Ca2ZnAs2 in I4/mmm by HSE06@PBE → calculated electronic band gap 0.8 eV
Pb1 Ti3 in P6_3/mmc, No. 194, (0001)-plane biaxial strain: +2.4% by SevenNet-0 (machine-learned potential) → volume per atom 19 Å³ per atom
α-quartz GeO2 in P3121 by PBE → elastic modulus C33 95.11 GPa, elastic modulus C44 33.23 GPa, polycrystalline longitudinal sound velocity 4.240 km s⁻¹, transverse elastic wave velocity in the polycrystal 2.534 km s⁻¹, Debye temperature from elastic constants 343.2 K; vs experimental value: C33 118.8 GPa (single crystal, Brillouin scattering), C44 38.6 GPa (single crystal, Brillouin scattering), longitudinal speed of sound 4.1 km/s (α-quartz, polycrystal), transverse speed of sound 2.55 km/s (α-quartz, polycrystal); GeO2 (tetragonal, P42/mnm): Debye temperature 870 K
In3P2As in P3m1 by r²SCAN → Debye temperature from elastic constants 282.9 K
Ag1 Au1 Pd1 Sn1 in R-3m, No. 166 by PBE → N(E) within ~0.2 eV of EF 0.333 states/eV per atom
germanium monosulfide in Fm-3m, No. 225, in the unit cell of GeSe by SevenNet-0 (machine-learned potential) → incompressibility 34 GPa; vs experimental value: unstrained GeS (alpha-SnS type, Pnma): bulk modulus 40.7 GPa
sinoite (disilicon dinitride oxide) by PBEsol → volume per atom 12 Å³ per atom; vs experimental value: volume 11.82 Å³/atom (diffraction)
AlB2-type yttrium diboride by PBE → incompressibility 165 GPa
2H-Si0.5Ge0.5, uniaxial [11-20] strain of -1.5% by vdW-DF-C09 → energy relative to the unstrained structure 2.301 meV/atom, applied uniaxial stress (σ > 0 for tension) -2.231 GPa
C1 Ge2 Si4 in Cm, No. 8 by LDA → minimum first-shell distance around Ge 1.981 Å, largest Ge–ligand distance in the first coordination shell 2.412 Å
Co3 Mo1 Ru3 Ti1 in Pm, No. 6 by PBE → N(E) within ~0.2 eV of EF 1.199 states/eV per atom
chromium niobate in I-4m2, No. 119, (110)-plane biaxial strain: +1%, cell clamped out of plane by SevenNet-l3i5 (machine-learned potential) → energy relative to the unstrained structure 2.372 meV/atom, average of the two in-plane principal stresses (tension taken as positive) 2.980 GPa